DFT results

crystal, space group, case, experimental value, functional, V/N [Å^3/atom]
N2O3, P212121, -, volume = 14.18 Å³/atom (diffraction), HSE06+D3, 15.1
NaCuSe (sodium copper selenide), P6₃/mmc, -, NaCuSe (P4/nmm): volume = 19.11 Å³/atom (diffraction), r²SCAN, 19.9
AuGe2, Pa-3, -, -, r²SCAN, 19.8
Al₅Si₁₈C₂₀PN₄, Pm, -, -, r²SCAN, 10.4
Ag16Mg7PtSi8Se32, P-42m, -, -, HSEsol, 24.4
CuZn₅S₅I, Pmc2₁, -, -, r2SCAN+rVV10, 20.6
Pb₃Hf₂O₁₀ (lead hafnium oxide), P2₁/c, -, -, r²SCAN, 12.6
Tl2Zn3Mo6O16, R-3m, -, -, r²SCAN, 13.4
Zr6Hg6C5, P-3m1, -, -, r²SCAN, 17.4
NaLa₄Pd₁₅H (sodium lanthanum palladium hydride), R3m, without spin polarization, -, r²SCAN, 17.3
Fe₉GaGe₂ (iron gallium germanide), P4/mmm, -, -, r²SCAN, 12.2
Sc6Rh8Hg3, P4/mmm, -, -, r²SCAN, 17.3
copper iron disulfide, Pna2₁, -, CuFeS2 (I-42d): volume = 18.22 Å³/atom (diffraction), r²SCAN, 18.0
Ba₅Si₄O₈Cl₁₀, P3̄m1, -, -, r²SCAN, 24.9
Ti₆Ni₁₇Ge₇ (titanium nickel germanide), I4mm, -, -, r²SCAN, 12.2
Na6SiO4(O2)2, P21/m, -, -, r²SCAN, 13.6
Y2Mo3N6, P63/mcm, -, -, r2SCANh, 11.7
Ca5La6Ga18O6SeS36, P1, -, -, HSE06, 22.2
Na₈La₁₀N₂S₁₇, Cm, -, -, r²SCAN, 25.0
KWTe₂ (potassium tungsten telluride), P1̄, -, -, r2SCAN+rVV10, 26.8
TlV3O9, C2/c, -, -, r²SCAN, 17.4
zinc aluminum telluride, P4̄2₁m, -, -, HSE06, 31.1
BaPr₂NiO₅ (barium praseodymium nickel oxide), P4/mbm, -, BaPr2NiO5 (Immm): volume = 14.85 Å³/atom (diffraction), r²SCAN, 14.6
Ru₂Be intermetallic, P3̄m1, -, -, r²SCAN, 12.2